First-principles data

According to DD-RSH-CAM with spin-orbit coupling, orthorhombic CuNaSe3Zr (Pnma, no. 62) has a computed band gap of 1.30 eV. Experiment gives CuNaSe3Zr (Pnma) an optical gap of 1.0 eV (at an unstated temperature, by diffuse reflectance, on a powder). According to HSE, rhombohedral Al2B2BaO7 (R32, no. 155) has a computed band gap of 6.39 eV. Experimentally, it has an optical gap of 6.19 eV. At the DD-r2SCANH with spin-orbit coupling level, orthorhombic As4Sr3 (Fdd2, no. 43) shows a computed band gap of 1.29 eV. According to HSE, tetragonal calcium selenate (CaSeO4) (I41/a, no. 88) has a computed band gap of 5.82 eV. At the HSE level, orthorhombic thulium orthoborate (TmBO3) (Ama2, no. 40) (remark: 4f levels left out) shows a computed band gap of 6.41 eV. According to r²SCAN, hexagonal Au3Sr7 (P63mc, no. 186) has a computed band gap of 0.00 eV. According to G0W0 with spin-orbit coupling, orthorhombic strontium tellurate (SrTeO4) (Pbcn, no. 60) has a computed band gap of 5.43 eV. At the HSE level, cubic PtSnZr (F-43m, no. 216) shows a computed band gap of 1.30 eV. At the HSE level, rhombohedral dibismuth tritelluride shows a computed band gap of 0.91 eV. In experiments on Bi2Te3 (R-3m), the band gap is 0.15 eV (rhombohedral tetradymite, spectroscopy). At the HSE06+D3 level, orthorhombic AsSbSe3 (Pnma, no. 62) shows a computed band gap of 0.93 eV. At the G0W0 with spin-orbit coupling level, monoclinic In5Se7Tl (P21/m, no. 11) shows a computed band gap of 0.96 eV. At the HSE level, rhombohedral CrLu3Mg2S8 (R-3m, no. 166) shows a computed band gap of 2.43 eV. At the G0W0 with spin-orbit coupling level, ZnInGaO4 (R3m) shows a computed band gap of 3.45 eV. When ZnInGaO4 (phase not stated) is measured, the band gap is 3.4 eV. According to DD-r2SCANH with spin-orbit coupling, trigonal Bi2O6Sr (P-31m, no. 162) has a computed band gap of 3.74 eV. When it is measured, the band gap is 1.93 eV (PbSb2O6 type). At the HSE level, rhombohedral Cd5SSe4 (R3m, no. 160) shows a computed band gap of 1.51 eV. According to rev-vdW-DF2, β-gallium monosulfide (P63/mmc, no. 194) has a computed band gap of 1.49 eV. In the lab, it shows a band gap of 2.55 eV (derivative of transmittance and reflectance spectra). At the HSE level, CaSc4Si3O13 (P63) shows a computed band gap of 5.86 eV. According to r²SCAN, calcium monoaluminate-II has a computed band gap of 5.25 eV. According to an optimally tuned hybrid, monoclinic azoimide (N3H) (Cc, no. 9) has a computed band gap of 7.66 eV. According to HSE, ZnNiSi2O6 (C2/c) has a computed band gap of 5.27 eV. According to r²SCAN, monoclinic C3Ta2Zr2 (C2/m, no. 12) has a computed band gap of 0.00 eV. According to HSE06+D3, trigonal In2Mg2S4Se (P-3m1, no. 164) has a computed band gap of 1.50 eV. At the HSE level, hexagonal aluminium iodate (Al(IO3)3) (P63, no. 173) shows a computed band gap of 5.07 eV. At the DD-r2SCANH with spin-orbit coupling level, caesium silver indium chloride double perovskite (Fm-3m, no. 225) shows a computed band gap of 3.89 eV. According to HSE, tetragonal S12A7 (Sr12Al14O33) (I-4, no. 82) has a computed band gap of 2.92 eV. At the HSE level, cubic N6WZr3 (Ia-3, no. 206) shows a computed band gap of 1.87 eV. At the HSE level, monoclinic AsInTe3 (P21/c, no. 14) shows a computed band gap of 1.46 eV. At the HSE level, Rb2BaNb2O7 (C2/m) shows a computed band gap of 3.14 eV. According to r²SCAN, orthorhombic PRuSc (Pnma, no. 62) has a computed band gap of 0.00 eV. At the DD-r2SCANH level, trigonal Al2CS (P-3m1, no. 164) shows a computed band gap of 4.06 eV. According to r²SCAN, MoIr2 (Pnma) has a computed band gap of 0.00 eV. According to HSE, tetragonal Be3Te4Zn (I-42m, no. 121) has a computed band gap of 2.72 eV.